Computed values

* CuAu-ordered GaInP2 (space group P-4m2): GFN1-xTB (tight binding) (remark: without LO-TO splitting) highest-frequency Γ mode without LO–TO splitting 334 cm^-1; vs measured: GaInP2 (alloy, F-43m): highest zone-centre phonon 372 cm⁻¹ (infrared transmission)
* BaSrZr$_2$O$_6$ (barium strontium zirconium oxide) (space group Amm2, orthorhombic): rigid-ion Morse (force field) (remark: doubtful; without LO-TO splitting) highest-frequency Γ mode without LO–TO splitting 871 cm^-1
* Ge$_2$HfTiO$_6$ (space group Amm2, orthorhombic), in the Sn$_2$HfTiO$_6$ lattice: DFT-PBEsol (remark: without LO-TO splitting) highest-frequency Γ mode without LO–TO splitting 712 cm^-1
* Cd2SeTe (space group R3m): PET-OMat-S+D3(BJ) (machine-learned potential) (remark: without LO-TO splitting) highest-frequency Γ mode without LO–TO splitting 175 cm^-1
* rock-salt zinc(II) oxide (space group Fm$\bar{3}$m, cubic), -3% (110) biaxial strain: DFT-PBE (remark: without LO-TO splitting) highest-frequency Γ mode without LO–TO splitting 311 cm^-1; vs measured: unstrained ZnO (P63mc): highest zone-centre phonon 551.7 cm⁻¹ (single crystal, 10 K, inelastic neutron scattering)
* MgZnO2 (space group Cm), at 3 GPa: DFT-PBEsol (remark: without LO-TO splitting) highest-frequency Γ mode without LO–TO splitting 563 cm^-1
* Cr3InN (space group Pm-3m): DFT (LDA) (remark: without LO-TO splitting) highest-frequency Γ mode without LO–TO splitting 608 cm^-1
* magnesium arsenide (Mg$_3$As$_2$) (space group Pn$\bar{3}$m, cubic), under biaxial strain of +2.4% in the (001) plane, other dimensions fixed: DFT-r2SCAN (remark: without LO-TO splitting) highest-frequency Γ mode without LO–TO splitting 358 cm^-1
* SiGeO$_4$ (space group Cmmm, orthorhombic): SevenNet-0 (machine-learned potential) (remark: without LO-TO splitting) highest-frequency Γ mode without LO–TO splitting 868 cm^-1
* In2GaSb3 (space group Cmc21): PET-OMat-S+D3(BJ) (machine-learned potential) (remark: without LO-TO splitting) highest-frequency Γ mode without LO–TO splitting 208 cm^-1
* WSTe, nanosheet, -1% in-plane biaxial strain: DFT-PBE (remark: without LO-TO splitting) highest-frequency Γ mode without LO–TO splitting 388 cm^-1
* hexagonal gallium(III) nitride: SevenNet-0 (machine-learned potential) (remark: without LO-TO splitting) highest-frequency Γ mode without LO–TO splitting 633 cm^-1; vs measured: highest zone-centre phonon 692 cm⁻¹ (300 K, inelastic x-ray scattering)